wurtzite MgO [P6_3mc], +1% isotropic strain within the (10-10) plane | PBE (remark: without LO-TO splitting) | highest phonon wavenumber at q = 0 (without LO–TO splitting): 519 cm⁻¹; vs experimental value: unstrained MgO (rocksalt, Fm-3m): highest zone-centre phonon = 396 cm⁻¹ (single crystal, 300 K, infrared spectroscopic ellipsometry)
LaAlO3 [I4/mcm] | PBE0@PBE | calculated Eg^dir: 6.059 eV; vs experimental value: LaAlO3 (perovskite, R-3c): band gap = 5.6 eV
Al2PAs [Cm] | GFN1-xTB (tight binding) (remark: without LO-TO splitting) | highest phonon wavenumber at q = 0 (without LO–TO splitting): 410 cm⁻¹
GeS [P6_3mc], at 2 gigapascals | PBEsol | average volume per atom: 23 A^3/atom; vs experimental value: GeS (Pnma) at ambient pressure: volume = 20.48 Å³/atom (diffraction)
AlB3P4 [P-43m], +1.5% uniaxial strain along [111] | LDA (remark: doubtful) | average ε∞: 9.986
Li6BiAsO8 [P2] | PBE (remark: doubtful: it includes the strain energy of another functional's geometry) | ΔEf: -1.6 eV atom⁻¹
filled skutterudite DyFe4P12 | PBE | average volume per atom: 14 A^3/atom
CoPd2NiGe4 [Pm], at 6 gigapascals | MACE-MPA-0 (machine-learned potential) | average volume per atom: 14 A^3/atom
MgCdTe2 [R3m] | HSE06 | calculated Eg^dir: 1.963 eV
AlBN2 [Pmma], at 3 gigapascals | LDA | calculated E_gap: 2.3 eV
W2MoSe9 [Cmmm] | PET-OMAD-S (machine-learned potential) (remark: without LO-TO splitting) | highest phonon wavenumber at q = 0 (without LO–TO splitting): 263 cm⁻¹
FePt2Ni4 [R-3m], -0.8% biaxial strain in the (0001) plane | PET-OMat-S (machine-learned potential) | average volume per atom: 12 A^3/atom
Ta3Co2NiSi3 [P3m1] | r2SCAN (remark: doubtful: it includes the strain energy of another functional's geometry) | ΔEf: -0.3 eV atom⁻¹
ordered Hf0.5Zr0.5 [Cmmm] | RPBE | N(E) within ~0.2 eV of EF: 1.681 states/eV per atom | mean carrier speed at the Fermi energy: 3.416 10⁵ m/s
InMnBr3 [R3m] | PBEsol (remark: not the ground state) | polycrystalline shear modulus in the Voigt-Reuss-Hill approximation: 12.13 GPa | Hill-averaged Young's modulus: 31.79 GPa | elastic tensor component C11: 46.67 GPa | elastic tensor component C12: 21.16 GPa | elastic tensor component C13: 19.18 GPa | elastic tensor component C33: 40.59 GPa
gamma-TiCu [P4/nmm] | PBEsol | N(E) within ~0.2 eV of EF: 0.602 states/eV per atom | mean carrier speed at the Fermi energy: 3.940 10⁵ m/s